r2SCAN run on In1 Sc1 [P4/mmm, no. 123] finished: density = 5.936 g/cm³, mean distance to the nearest neighbour = 3.131 Å, lattice constant a = 3.230 Å, lattice constant c = 4.284 Å, mean distance from the Sc site to its 12 nearest neighbours = 3.164 Å
PET-MAD-S 1.6 (machine-learned potential) run on Au1 Pt2 [I4/mmm, no. 139] finished: volume = 16 Å³ per atom
r2SCAN+D3(BJ)-ATM run on alpha-cristobalite GeO2, under biaxial strain of +3% in the (110) plane finished: volume = 15 Å³ per atom [experiment: unstrained GeO2 (P42/mnm): volume 9.26 Å³/atom (diffraction)]
r2SCAN run on Al5 Co4 Pt1 [P4/mmm, no. 123], shear strain of +1.12% between the [110] and [001] directions (remark: without LO-TO splitting) finished: highest zone-center phonon frequency = 423 cm⁻¹
PBEsol run on Bi1 Cl6 In1 Na2 [R3, no. 146] finished: bulk modulus = 18 GPa
LDA run on Hg3 Mg1 Se4 [R3m, no. 160] finished: volume = 28 Å³ per atom
LDA run on Al3 Ga1 Se6 [Cm, no. 8] finished: hole mass (harmonic mean over directions) = 0.443 m_e, energy of mixing from Ga2Se3 and Al2Se3 in the I41md structure = 0.999 meV/atom
r2SCAN+D3(BJ) run on α-Bi2SeO5 [Aem2] finished: volume = 16 Å³ per atom [experiment: volume 15.91 Å³/atom (293 K, diffraction)]
r2SCAN run on Rb3KCu4O4 [Imm2] finished: mean electron effective mass = 1.06 electron masses
AM05 run on Mo1 Sn1 W1 [I4/mmm, no. 139], 4.5 GPa finished: density of states within about 0.2 eV of the Fermi level = 0.309 states/eV per atom
HSE06 run on Co1 In1 Sc2 [Cmmm, no. 65] (remark: doubtful: it relaxed to a cell whose proportions differ from the given one's by over 8%) finished: net magnetic moment = 0.3 μB per atom
PET-MAD-S 1.6 (machine-learned potential) run on Al4 N1 P3 [R3m, no. 160] finished: elastic constant C44 = 50.06 GPa, Poisson's ratio (Hill average) = 0.275, Vickers hardness (empirical estimate) = 7.690 GPa, longitudinal speed of sound in a polycrystal = 8.106 km/s, transverse speed of sound in a polycrystal = 4.513 km/s, elastic Debye temperature = 572.6 K
LDA run on Cl6 In1 Li2 Na1 [R3, no. 146] (remark: doubtful: it includes the strain energy of another functional's geometry) finished: formation energy = -1.7 eV per atom
PBEsol run on Mg1 Te5 Zn4 [I-4m2, no. 119] finished: lowest optical phonon at the zone centre (negative if imaginary) = 35.59 cm⁻¹, mean electronic relative permittivity = 8.248, mean lattice thermal conductivity at 300 K = 11.12 W/(m K), lattice thermal conductivity across the c axis at 300 K = 12.91 W/(m K), mean lattice thermal conductivity at 300 K with a single isotope of each element = 11.45 W/(m K), long-wavelength refractive index (mean over directions) = 2.872
AM05 run on Al1 Cu2 Ni1 [F-43m, no. 216], with the lattice vectors of PtCu2Al finished: net magnetic moment = 0.0 μB per atom
r2SCAN run on Cd5 Se8 Sn3 [R-3m, no. 166] finished: lattice constant a = 8.236 Å, lattice constant c = 20.07 Å, density = 6.547 g/cm³, mean distance to the nearest neighbour = 2.876 Å, shortest distance from Se to its first shell of neighbours = 2.844 Å, longest distance from Se to its first shell of neighbours = 2.972 Å
r2SCAN run on In1 La1 Te2 [R3m, no. 160] (remark: without LO-TO splitting) finished: highest zone-center phonon frequency = 133 cm⁻¹
PET-MAD-S 1.6 (machine-learned potential) run on Cl6 Ge1 Sc1 Tl1 [P312, no. 149] finished: elastic constant C44 = 6.71 GPa, Poisson's ratio (Hill average) = 0.374, longitudinal speed of sound in a polycrystal = 2.760 km/s, transverse speed of sound in a polycrystal = 1.239 km/s, elastic Debye temperature = 132.8 K
revTPSS run on Be1 Cd1 Hg2 Te4 [P-42m, no. 111] finished: mean electron effective mass = 0.06 electron masses
HSE06 run on Ga1 Ni4 Ti1 [F-43m, no. 216] finished: calculated band gap = 0.0 eV
PBEsol run on I5 Na4 Tl1 [Immm, no. 71] finished: volume = 35 Å³ per atom
r2SCAN+D3(BJ) run on Al3GaP4 [Amm2] finished: volume = 21 Å³ per atom
r2SCAN run on Al4 As1 P2 Sb1 [R3m, no. 160] (remark: without LO-TO splitting) finished: highest zone-center phonon frequency = 439 cm⁻¹
PBEsol run on Se1 Sr4 Te3 [Cmmm, no. 65] finished: long-wavelength refractive index (mean over directions) = 2.466
MACE-MPA-0 (machine-learned potential) run on Ga2 Mg1 Se2 Te2 [C2, no. 5], under biaxial strain of -1% in the (100) plane finished: volume = 30 Å³ per atom
r2SCAN run on Al1 B2 N3 [Cmc2_1, no. 36], 4 GPa (remark: without LO-TO splitting) finished: highest zone-center phonon frequency = 1141 cm⁻¹
PBEsol run on Ga3AlN4 [I-42m], -4.5% uniaxial strain along [001], other dimensions held finished: energy relative to the unstrained cell = 19.95 meV/atom, uniaxial stress, positive in tension = -12.71 GPa
PBEsol run on Br4 Ca1 Cl2 Li2 Mg1 [P1, no. 1], -2% axial strain in the [010] direction finished: static dielectric constant = 9
r2SCAN run on Al1 In1 O8 W2 [Cm, no. 8] finished: volume = 11 Å³ per atom
MACE-MPA-0 (machine-learned potential) run on C6 Mo1 Si2 W3 [P3m1, no. 156] (remark: without LO-TO splitting) finished: highest zone-center phonon frequency = 675 cm⁻¹
PET-OMAD-S (machine-learned potential) run on Au4 Pt1 [I4/m, no. 87], under biaxial strain of +1.5% in the (100) plane (remark: without LO-TO splitting) finished: highest zone-center phonon frequency = 141 cm⁻¹
HSE06 run on Al1 As1 Ga4 P4 [I-4m2, no. 119] finished: formation energy = -0.5 eV per atom